Calculations on cubic diamond (carbon) with PBEsol+SOC yield a computed E<sub>g</sub> of 4.02 eV. Measurements on it find a band gap of 5.4 eV (diamond, 298 K).
Calculations on ordered MoS<sub>0.5</sub>Se<sub>1.5</sub> (space group #164) with DFT (r2SCAN) yield a computed E<sub>g</sub> of 0.59 eV.
With hybrid DFT (HSE06), we obtain for ordered Ba<sub>0.5</sub>Sr<sub>0.5</sub>Al<sub>4</sub> (space group #12) a computed E<sub>g</sub> of 0.00 eV.
With WC, we obtain for Au<sub>7</sub>Cu<sub>3</sub> (space group #5) (-1.5% biaxial strain in the (100) plane) a computed E<sub>g</sub> of 0.00 eV.
With HSE06@PBE, we obtain for NaLiAsPN<sub>4</sub> (space group #82) (-1.5% uniaxial strain along [001]) a computed E<sub>g</sub> of 5.48 eV.
With DFT-LDA, we obtain for MgHgTe2 (space group Fd-3m) a computed E<sub>g</sub> of 0.00 eV.
Calculations on Hf<sub>5</sub>ZrN<sub>6</sub> (space group #187) (-1.2% biaxial strain in the (11-20) plane) with RPBE yield a computed E<sub>g</sub> of 0.00 eV.
Calculations on ordered Hf<sub>0.25</sub>Ti<sub>0.75</sub>Si (space group #47) (at 2.5 GPa) with DFT (PBEsol) yield a computed E<sub>g</sub> of 0.00 eV.
With DFT-LDA, we obtain for YVSe<sub>4</sub> (space group #187) (on the lattice of BiVSe4) a computed E<sub>g</sub> of 0.00 eV.
Calculations on W<sub>2</sub>MoSi<sub>6</sub> (space group #21) with hybrid DFT (HSE06) yield a computed E<sub>g</sub> of 0.37 eV.
With LAK, we obtain for Ca<sub>2</sub>HfZrO<sub>6</sub> (space group #225) a computed E<sub>g</sub> of 4.21 eV.
With WC, we obtain for Sc<sub>2</sub>GaAlO<sub>6</sub> (space group #8) (at 5 GPa) a computed E<sub>g</sub> of 3.90 eV.
Calculations on Nb2O5 (space group Pmmn) (+2.25% biaxial strain in the (010) plane, other dimensions held) with DFT (r2SCAN) yield a computed E<sub>g</sub> of 2.79 eV. Experiment gives unstrained Nb2O5 (amorphous) a band gap of 3.4 eV.
Calculations on tetradymite-type Sb<sub>2</sub>SeTe<sub>2</sub> (-2% biaxial strain in the (0001) plane) with DFT-LDA yield a computed E<sub>g</sub> of 0.00 eV. Measurements on unstrained Sb2SeTe2 (R-3m) find a band gap of 0.34 eV (296 K, optical transmission).
With HSE06@PBE, we obtain for ordered WS<sub>0.5</sub>Se<sub>1.5</sub> (space group #156) a computed E<sub>g</sub> of 1.22 eV.
With HSEsol, we obtain for YLuSi2O7 (space group C2) a computed E<sub>g</sub> of 6.46 eV.
Calculations on chalcopyrite copper indium diselenide (space group #122) (+1.5% biaxial strain in the (001) plane) with DFT (PBEsol) yield a computed E<sub>g</sub> of 0.00 eV. As measured, unstrained CuInSe2 (chalcopyrite, I-42d) has a band gap of 1.05 eV (direct).
With HSE06@PBE, we obtain for ordered W<sub>0.5</sub>Mo<sub>0.5</sub>O<sub>3</sub> (space group #7) (+2.4% shear strain between [001] and [010]) a computed E<sub>g</sub> of 3.35 eV.
Calculations on WTaS<sub>3</sub>Te (space group #156) (on the lattice of WReS3Te) with DFT-LDA yield a computed E<sub>g</sub> of 0.00 eV.
Calculations on GeHfO<sub>3</sub> (space group #38) with DFT-LDA yield a computed E<sub>g</sub> of 2.45 eV.
With DFT-LDA, we obtain for gallium phosphide (space group #166) (+1.5% biaxial strain in the (0001) plane, other dimensions held) a computed E<sub>g</sub> of 0.77 eV. Experiment gives unstrained GaP (F-43m) a band gap of 2.27 eV.
With DFT (r2SCAN), we obtain for a 2D sheet of GeSb<sub>2</sub>S<sub>4</sub> (+0.5% biaxial strain in its plane) a computed E<sub>g</sub> of 0.25 eV.
Calculations on Nb4AsP3 (space group Pmm2) with DFT (PBEsol) yield a computed E<sub>g</sub> of 0.00 eV.
Calculations on CdZn3Te4 (space group P3m1) with DFT (r2SCAN) yield a computed E<sub>g</sub> of 1.29 eV.
Calculations on AuSbS2 (space group C2/m) (at 4 GPa) with PBE+D3(BJ) (remark: doubtful) yield a computed E<sub>g</sub> of 0.00 eV.
Calculations on Rb<sub>2</sub>Se<sub>3</sub> (space group #36) (-2.25% uniaxial strain along [010], other dimensions held) with GLLB-SC yield a computed E<sub>g</sub> of 1.52 eV.
Calculations on Ga<sub>6</sub>P<sub>5</sub>As (space group #156) (+2% biaxial strain in the (0001) plane) with HSE06@PBE yield a computed E<sub>g</sub> of 1.36 eV.
Calculations on ordered Hf<sub>0.25</sub>Ti<sub>0.75</sub>O<sub>2</sub> (space group #115) with DFT (PBEsol) yield a computed E<sub>g</sub> of 2.06 eV.
Calculations on ordered In<sub>0.8</sub>Al<sub>0.2</sub>Sb (space group #8) with LAK yield a computed E<sub>g</sub> of 0.72 eV.
Calculations on Ba<sub>2</sub>LaNbO<sub>6</sub> (space group #225) with DFT (r2SCAN) yield a computed E<sub>g</sub> of 3.52 eV.
Calculations on CsKAgScCl<sub>6</sub> (space group #129) with DFT (PBEsol) yield a computed E<sub>g</sub> of 3.11 eV.
With DFT (PBE), we obtain for Ca6ZnCoTi2O12 (space group R32) a computed E<sub>g</sub> of 0.00 eV.